First-principles data

1. Sr3SO6, ultrathin sheet: GGA-PBEsol mean electron mass 0.62 m_e
2. Li8PbO6 in R-3, +2.25% shear strain between [1-100] and [0001]: PET-MAD-S 1.6 (machine-learned potential) energy relative to the unstrained cell 0.825 meV/atom, shear stress 1.310 GPa
3. hcp Rh in P63/mmc, at 1.5 GPa: r²SCAN volume 13.7 Å³/atom; vs experiment: Rh (Fm-3m) at ambient pressure: volume = 13.75 Å³/atom (diffraction)
4. Y2InAlN4 in P3m1: LDA hole mass (harmonic mean over directions) 1.808 m_e
5. CdMgS2 in P3m1: GGA-PBEsol volume 23.7 Å³/atom
6. HfGe2 in Cmcm: AM05+SOC density of states within about 0.2 eV of the Fermi level 0.278 states/eV per atom
7. MnMoN2 in P-6m2, on the lattice of WMoN2: GGA-PBEsol net moment 0.88 μB/atom
8. Cs2MnS2 in Ibam, +0.75% uniaxial strain along [001]: GGA-PBEsol calculated band gap 0.99 eV
9. vacancy-ordered double perovskite Cs2SnCl6: HSE06@PBE calculated smallest direct gap 3.993 eV; vs experiment: band gap = 3.9 eV (vacancy-ordered double perovskite)
10. CaBiI in Fmmm: GGA-PBEsol density of states within about 0.2 eV of the Fermi level 0.305 states/eV per atom
11. W2SSeTe2 in P3m1, +3% biaxial strain in the (0001) plane, other dimensions held: rev-vdW-DF2 (remark: without LO-TO splitting) top optical phonon 366 cm-1
12. Sn4GeS5Se5 in P3m1, -4.5% biaxial strain in the (0001) plane: PBE+D3(BJ) strain normal to the (0001) plane 3.931 %
13. CdZn3S3Se in R3m: Stillinger-Weber (force field) bulk modulus 82 GPa
14. NbZrS2Te2, ultrathin sheet, -1.2% biaxial strain in its plane: r²SCAN work function 4.84 eV
15. In7PAs6 in R3: HSE06 calculated smallest direct gap 0.593 eV
16. SnSi5 in P21/m, +2% biaxial strain in the (001) plane, other dimensions held: HSE03 calculated band gap 0.77 eV